Simulation summary

Compound, Symmetry, Case, experiment, Functional, Remark, Volume [Å³ per atom]
SrNbS₃, "Pm3̄m, No. 221", -, -, rMS-RPBEl, -, 23.0
RbAlAsH, P63mc, -, -, vdW-DF3-opt1, -, 22.8
PdS2O5, C2/c, +2.4% biaxial strain in the (010) plane, -, rev-vdW-DF2, -, 14.8
MnAl₆Pb₂, "P6̄2m, No. 189", -, -, GGA-PBEsol, -, 19.2
cubic Laves phase ErAl₂, -, -, -, GGA-PBEsol, -, 19.7
Ti₃GeN₂, "P6₃/mmc, No. 194", -, -, SOGGA11, -, 11.9
YPt₂Ni, "P4/mmm, No. 123", -, -, DFT-LDA, -, 15.4
NaGaTe2, Cccm, -, -, r²SCAN, -, 31.9
Mo₃AsP₂, "R32, No. 155", R32 order with 67% unlike pairs, -, r²SCAN, -, 15.0
Ti₂SnZrS₈, "P3m1, No. 156", -, -, rev-vdW-DF2, -, 20.8
Sr₄Cr₃O₁₀, "I4/mmm, No. 139", +1.6% biaxial strain in the (001) plane, -, CHGNet 0.3.0 (machine-learned potential), not the ground state, 12.7
NiPtAgCuGa₄, "Pmm2, No. 25", -, -, SOGGA, -, 14.1
NbCu₄, "I4/m, No. 87", -, -, r²SCAN, -, 12.8
Cl, "Cmce, No. 64", at 3 GPa, "Cl (Cmce) at ambient pressure: volume = 27.89 Å³/atom (55 K, diffraction)", DFT-LDA, -, 19.7
Ti5Rh4Al, P4/mmm, -, -, GGA-PBEsol, -, 14.7
Ge2TeSe6, C2/m, -0.8% biaxial strain in the (010) plane, -, rev-vdW-DF2, -, 24.2